Calculated properties

We ran PET-OMat-S (machine-learned potential) on AgNiSn [F4̄3m] (remark: without LO-TO splitting) and found that its ω_max(Γ) is 200 cm-1.
We ran MACE-MPA-0 (machine-learned potential) on Mg₃Pd₄Cd₂ [P3̄m1] (remark: without LO-TO splitting) and found that its ω_max(Γ) is 253 cm-1.
When Hf4SnC3 [P63/mmc] is calculated with PET-OMAD-S (machine-learned potential) (remark: without LO-TO splitting), the ω_max(Γ) is 627 cm-1.
We ran SevenNet-l3i5 (machine-learned potential) on Heusler UNi₂In (+2.4% biaxial strain in the (001) plane) (remark: without LO-TO splitting) and found that its ω_max(Γ) is 159 cm-1.
We ran PET-OMat-S (machine-learned potential) on Fe3CuO [Pm-3m] (remark: without LO-TO splitting) and found that its ω_max(Γ) is 454 cm-1.
We ran DFT-r2SCAN on hcp Cd (at 1.5 GPa) (remark: without LO-TO splitting) and found that its ω_max(Γ) is 115 cm-1.
When Ba₂Os₃O₈ [C2/m] is calculated with PET-OMat-S (machine-learned potential) (remark: without LO-TO splitting), the ω_max(Γ) is 599 cm-1.
When KZnInCl6 [P312] is calculated with optPBE-vdW (remark: without LO-TO splitting), the ω_max(Γ) is 262 cm-1.
We ran DFT-PBEsol on anatase TiO2 [I41/amd] (-3% biaxial strain in the (001) plane, other dimensions held) (remark: without LO-TO splitting) and found that its ω_max(Γ) is 722 cm-1. Experimentally, unstrained TiO2 (anatase, I41/amd) has a highest zone-centre phonon of 639 cm⁻¹ (powder, Raman).
When C₂H₇ClN₄O₄Te [P1̄] is calculated with rVV10 (remark: without LO-TO splitting), the ω_max(Γ) is 3479 cm-1.
When In2BPAs2 [Pm] is calculated with PET-OMAD-S (machine-learned potential) (remark: without LO-TO splitting), the ω_max(Γ) is 710 cm-1.
We ran SevenNet-l3i5 (machine-learned potential) on Ta₄C₅ [I4/m] (remark: without LO-TO splitting) and found that its ω_max(Γ) is 689 cm-1.
When HfFePtSi₂ [I4̄m2] is calculated with DFT-PBEsol (remark: without LO-TO splitting), the ω_max(Γ) is 566 cm-1.
When MgCo2F6 [P-31m] is calculated with CHGNet 0.3.0 (machine-learned potential) (remark: doubtful: it relaxed to a cell whose proportions differ from the given one's by over 8%; without LO-TO splitting), the ω_max(Γ) is 363 cm-1.
When RbGdTe₂ [R3̄m] is calculated with DFT-r2SCAN (remark: without LO-TO splitting), the ω_max(Γ) is 143 cm-1.
We ran DFT (LDA) on HfSeI2 [R3m] (remark: doubtful: it relaxed to a cell whose proportions differ from the given one's by over 8%; without LO-TO splitting) and found that its ω_max(Γ) is 291 cm-1.